Calculated properties

| Compound | Space group | System | Theory | Remark | Result | experimental value |
|---|---|---|---|---|---|---|
| In4NPAs2 | P-42m | - | PET-MAD-S 1.6 (machine-learned potential) | without LO-TO splitting | maximum zone-center phonon frequency (no LO-TO splitting) 424 cm⁻¹ | - |
| Ti2AgCu | P4mm | (001) plane strained biaxially by -0.75% | DFT (PBE) | - | unit-cell edge length a 3.171 angstrom; length of lattice vector c 6.268 angstrom; crystallographic density Dx 7.038 g/cm3; mean nearest-neighbor separation 2.698 angstrom; minimum distance from Ti to its nearest neighbors 2.639 angstrom; maximum distance from Ti to its first-shell neighbors 3.344 angstrom | - |
| fluorite-type SrCl2 | Fm-3m | - | AM05 | - | mean atomic volume 28.4 A^3/atom | volume 28.23 Å³/atom (diffraction) |
| RuNiSi2 | P21 | under uniaxial strain of +2% in the [010] direction, other dimensions fixed | hybrid DFT (HSE06) | doubtful: the gap is so narrow that the bands may be crossed or inverted | calculated minimum direct energy gap 0.449 eV | - |
| InGaP2 | P3m1 | - | GFN1-xTB (tight binding) | without LO-TO splitting | maximum zone-center phonon frequency (no LO-TO splitting) 370 cm⁻¹ | InGaP2 (alloy, F-43m): highest zone-centre phonon 372 cm⁻¹ (infrared transmission) |
| TiTaAlC | P-3m1 | P-3m1 order with 17% unlike pairs | DFT (r2SCAN) | doubtful: it includes the strain energy of another functional's geometry | energy relative to the P-3m1 ordering with 0% unlike pairs -14.12 meV atom⁻¹ | - |
| Sn2PbSi5 | Cmm2 | - | DFT (LDA) | doubtful: it includes the strain energy of another functional's geometry | formation energy from the elements 0.22 eV atom⁻¹ | - |
| LiBF4 | Cmcm | - | LAK | - | calculated electronic band gap 8.74 eV | - |
| SnCdSeTe | Pm | constrained to the SnGeSeTe lattice | r2SCAN+rVV10 | - | electronic DOS in a window of about ±0.2 eV centered on the Fermi energy 0.198 states/eV per atom | - |
| NbZr2SnO8 | Amm2 | - | MACE-MPA-0 (machine-learned potential) | without LO-TO splitting | maximum zone-center phonon frequency (no LO-TO splitting) 654 cm⁻¹ | - |
| AgInV2O6 | P4/mmm | - | PET-OMat-S (machine-learned potential) | - | lowest zone-center optical phonon frequency (negative if imaginary) -167.3 cm⁻¹ | - |
| MgZnO2 | Pmma | +2% biaxial strain in the (100) plane | MACE-MPA-0+D3(BJ) (machine-learned potential) | - | mean atomic volume 11.5 A^3/atom | - |